At the HSE06 level, Ba3Ir2O9 [P-3m1] shows a computed smallest direct band-gap energy Eg,dir of 2.05 eV, a mass density of 7.62 g/cm³ and an energy relative to competing phases of 27 meV atom⁻¹.

At the HSE06 level, RbLiO [P6_3/mmc] shows a computed smallest direct band-gap energy Eg,dir of 3.84 eV, a computed SOC-corrected band gap of 3.83 eV, a mass density of 3.92 g/cm³ and an energy relative to competing phases of 130 meV atom⁻¹.

According to HSE06, B7AsP6 [R3m] has a computed smallest direct band-gap energy Eg,dir of 3.38 eV and a computed SOC-corrected band gap of 1.30 eV.

According to HSE06, Mg5Zn2O7 [C2/m] has a computed smallest direct band-gap energy Eg,dir of 5.50 eV, a mass density of 4.59 g/cm³ and an energy relative to competing phases of 36 meV atom⁻¹.

At the HSE06 level, BaZnO2 [I-42d] shows a computed smallest direct band-gap energy Eg,dir of 3.94 eV.

At the r2SCAN level, SrTi3O7 [I-4m2] shows a computed smallest direct band-gap energy Eg,dir of 2.47 eV.

According to HSE06, NaNbN2 [R32] has a computed smallest direct band-gap energy Eg,dir of 2.54 eV.

At the HSE06 level, Mg3MoO6 [R3] shows a computed smallest direct band-gap energy Eg,dir of 4.16 eV, a computed SOC-corrected band gap of 3.97 eV, a mass density of 4.21 g/cm³ and an energy relative to competing phases of 64 meV atom⁻¹.

At the HSE06 level, mercuric sulfate [Pmn2_1] shows a computed smallest direct band-gap energy Eg,dir of 3.81 eV and a computed SOC-corrected band gap of 3.18 eV. As measured, HgSO4 (Pmn21) has a band gap of 4.13 eV (298 K, UV-Vis-NIR transmittance).

At the HSE06 level, Mg2ZnAs2 [P3m1] shows a computed smallest direct band-gap energy Eg,dir of 1.44 eV and a computed SOC-corrected band gap of 1.07 eV.

According to r2SCANh, half-Heusler HfPtGe has a computed smallest direct band-gap energy Eg,dir of 2.12 eV, a computed SOC-corrected band gap of 1.56 eV, a mass density of 12.90 g/cm³ and an energy relative to competing phases of -278 meV atom⁻¹.

At the HSE06 level, Ba2HgTe2 [P4/nmm] shows a computed smallest direct band-gap energy Eg,dir of 1.76 eV.

At the HSE06 level, Sn(SO4)F2 [P2_1/c] shows a computed smallest direct band-gap energy Eg,dir of 5.97 eV.

According to HSE06, Cd3(BO3)2 [Pnnm] has a computed smallest direct band-gap energy Eg,dir of 3.23 eV.

At the HSE06 level, Ba2SrO3 [Immm] shows a computed smallest direct band-gap energy Eg,dir of 3.54 eV and a computed SOC-corrected band gap of 3.52 eV.

According to HSE06, SnSi2O5 [Pnna] has a computed smallest direct band-gap energy Eg,dir of 4.60 eV, a computed SOC-corrected band gap of 4.59 eV, a mass density of 3.77 g/cm³ and an energy relative to competing phases of 102 meV atom⁻¹.

At the HSE06 level, Cu2GaAlTe4 [I-4] shows a computed smallest direct band-gap energy Eg,dir of 1.68 eV, a computed SOC-corrected band gap of 1.42 eV, a mass density of 5.51 g/cm³ and an energy relative to competing phases of 0 meV atom⁻¹. As measured, Cu2GaAlTe4 (alloy, I-42d) has a band gap of 1.45 eV (nanostructure).

According to HSE06, Na2HI [Cmcm] has a computed smallest direct band-gap energy Eg,dir of 4.61 eV and a computed SOC-corrected band gap of 4.40 eV.

According to HSE06, PtTiS4 [P-3m1] has a computed smallest direct band-gap energy Eg,dir of 1.09 eV and a computed SOC-corrected band gap of 0.82 eV.

At the HSE06 level, Ga2HfO5 [Cmcm] shows a computed smallest direct band-gap energy Eg,dir of 5.23 eV.

According to HSE06, HgBeTe2 [I-42d] has a computed smallest direct band-gap energy Eg,dir of 1.91 eV.

According to HSE06, Ge11Si5O32 [Cmmm] has a computed smallest direct band-gap energy Eg,dir of 3.81 eV.

According to HSE06, TiSiO4 [Cmcm] has a computed smallest direct band-gap energy Eg,dir of 3.61 eV, a mass density of 3.55 g/cm³ and an energy relative to competing phases of 161 meV atom⁻¹.

At the HSE06 level, Zn2Br2ClF [Cmc2_1] shows a computed smallest direct band-gap energy Eg,dir of 4.01 eV, a computed SOC-corrected band gap of 4.00 eV, a mass density of 3.25 g/cm³ and an energy relative to competing phases of 63 meV atom⁻¹.

At the HSE06 level, gadolinium pyrosilicate [P4_12_12] shows a computed smallest direct band-gap energy Eg,dir of 6.74 eV.

At the HSE06 level, monoclinic europium molybdate shows a computed smallest direct band-gap energy Eg,dir of 3.13 eV and a computed SOC-corrected band gap of 3.14 eV.

According to HSE06, Be3AlN3 [R3m] has a computed smallest direct band-gap energy Eg,dir of 6.46 eV.

At the HSE06 level, pyrite-type platinum diarsenide shows a computed smallest direct band-gap energy Eg,dir of 1.48 eV and a computed SOC-corrected band gap of 0.70 eV. When it is measured, the band gap is 0.5 eV (polycrystal, thermal gap, approximate, sintered sample, resistivity vs temperature).

According to HSE06, scandium molybdate [P-42_1m] has a computed smallest direct band-gap energy Eg,dir of 4.70 eV.

According to HSE06, LaY2In3O9 [P6_3cm] has a computed smallest direct band-gap energy Eg,dir of 3.82 eV, a mass density of 6.16 g/cm³ and an energy relative to competing phases of 5 meV atom⁻¹.

At the HSE06 level, GeSe [Pca21] shows a computed smallest direct band-gap energy Eg,dir of 1.14 eV. Experiment gives GeSe (orthorhombic layered, Pnma) a smallest direct gap of 1.21 eV (300 K, photoreflectance).

At the HSE06 level, CsZnAlF6 [Imma] shows a computed smallest direct band-gap energy Eg,dir of 7.62 eV.